Simulation summary

Task: estimate the HSE06 result for BaAg5 (P6/mmm).
Answer: computed VBM–CBM gap 0.00 eV

Q: What does MACE-MPA-0 (machine-learned potential) give for ordered Cd₀.₇₅Zn₀.₂₅Se₀.₂₅Te₀.₇₅ (No. 8)?
A: The bulk elastic modulus is 38 GPa.

Task: estimate the PET-OMAD-S (machine-learned potential) result for Au₄Pb₄Bi₃Sb (No. 215).
Answer: Hill-averaged shear modulus GH 6.13 GPa, polycrystalline Young's modulus (Hill) 17.84 GPa, highest Γ-point phonon frequency of the simulation cell 113.0 cm-1, mixing enthalpy with respect to F4̄3m AuPbSb and F4̄3m AuPbBi -3.352 meV per atom and Poisson's ratio (Hill) 0.454

Task: estimate the HSE06 result for ScInN2 (P-4m2) (+1.5% uniaxial strain along [001]).
Answer: computed VBM–CBM gap 2.25 eV

Task: estimate the r²SCAN+rVV10 result for ordered CdIn₁.₅Al₀.₅O₄ (No. 166).
Answer: computed Eg^dir 1.726 eV

Task: estimate the PET-MAD-S 1.6 (machine-learned potential) result for ordered In₀.₅Ga₀.₅Sb (No. 25).
Answer: formation energy per atom 0.05 eV/atom

Q: What does PET-OMAD-S (machine-learned potential) give for tetragonal WO₃ (No. 129) (-1.2% (100) biaxial strain)?
A: The volume per atom is 13.7 Å³ per atom.
In experiments on unstrained WO3 (P4/nmm), the volume is 13.83 Å³/atom (diffraction).

Q: What does r²SCAN give for ThTlInF₆ (No. 174)?
A: The volume per atom is 17.4 Å³ per atom.

Task: estimate the MGGAC result for Co2Ni3Ag (P4/mmm) (-0.75% biaxial strain in the (001) plane).
Answer: magnetization M 0.97 μB/atom

Q: What does rVV10 give for SnHf2S2Se4 (C2) (remark: without LO-TO splitting)?
A: The highest Γ-point phonon frequency is 281 cm-1.

Q: What does PBEsol+D3(BJ) give for RbKLi2Se2 (P4mm)?
A: The effective mass of electrons is 0.26 m₀.

Task: estimate the DD-PBE0 result for PtS₂Cl₆ (No. 2) (8 GPa).
Answer: computed Eg^dir 2.962 eV

Task: estimate the LAK result for D022 TiAl₃.
Answer: volume per atom 15.8 Å³ per atom

Q: What does PBEsol give for W2Al2S5O3 (P1)?
A: The longitudinal wave velocity of the polycrystalline aggregate is 5.726 km/s, the aggregate shear-wave velocity VS is 3.051 km/s and the elastic Debye temperature θD is 407.2 K.

Task: estimate the PET-OMAD-S (machine-learned potential) result for In₂BP₃ (No. 119).
Answer: formation energy per atom 0.04 eV/atom

Task: estimate the HSE06 result for ordered Zr₂Ge₀.₅Si₀.₅ (No. 97) (-4.5% (100) biaxial strain) (remark: without LO-TO splitting).
Answer: highest Γ-point phonon frequency 359 cm-1

Q: What does MACE-MPA-0 (machine-learned potential) give for HfNbC₂ (No. 187)?
A: The formation energy per atom is -0.56 eV/atom.

Task: estimate the PBEsol result for SnPbTi2O6 (I4mm).
Answer: static dielectric constant 48.6

Task: estimate the HSE06 result for SrLaAg₂Ga₂ (No. 164) (remark: doubtful: it relaxed to a cell whose proportions differ from the given one's by over 8%).
Answer: volume per atom 25.4 Å³ per atom

Task: estimate the PBEsol result for ordered Mo₀.₅W₀.₅O₃ (No. 85).
Answer: computed VBM–CBM gap 0.81 eV

Q: What does PBEsol give for NbAs (I41md) (-2% biaxial strain in the (110) plane) (remark: without LO-TO splitting)?
A: The highest Γ-point phonon frequency is 306 cm-1.
Experiment gives NbAs (I41md) a highest zone-centre phonon of 268 cm⁻¹ (at room temperature, by Raman spectroscopy, on a single crystal).

Task: estimate the rev-vdW-DF2 result for ScInGeAl (No. 2).
Answer: average DOS within approximately ±0.4 eV of the Fermi level 0.404 states/eV per atom

Q: What does r²SCAN+D3(BJ)-ATM+SOC give for Zr₂MoAu (No. 225)?
A: The average DOS within approximately ±0.2 eV of the Fermi level is 0.772 states/eV per atom and the average vF is 4.001 10⁵ m/s.

Q: What does HSE12s give for ordered Cd₀.₄Hg₀.₆S₀.₆Se₀.₄ (No. 44) (+2.4% equibiaxial strain in (001), other strain components zero)?
A: The computed Eg^dir is 0.761 eV, the strain energy is 11.14 meV per atom and the mean in-plane stress (negative in compression) is 2.615 GPa.